SevenNet-l3i5 (machine-learned potential) run on Zn2ScAl3O8 (Cm, no. 8) finished: minimum optical phonon frequency ω_min at the Γ point (imaginary modes negative) = 107.0 cm^-1
SevenNet-0 (machine-learned potential) run on NbNiSi (F-43m, no. 216), (111) in-plane biaxial strain of -1.5% finished: volume = 15 A^3/atom
MACE-MPA-0 (machine-learned potential) run on Rh2Co4CuAl7 (Amm2, no. 38), [100], [010] shear strain component = +1.8% finished: elastic strain energy = 1.523 meV atom⁻¹, shear stress σ_s = 2.187 GPa
SevenNet-0 (machine-learned potential) run on cubic indium monophosphide (F-43m, no. 216) (remark: without LO-TO splitting) finished: highest optical phonon frequency at Γ = 274 cm^-1; vs lab value: highest zone-centre phonon 306.9 cm⁻¹ (zinc blende (B3), confocal micro-Raman)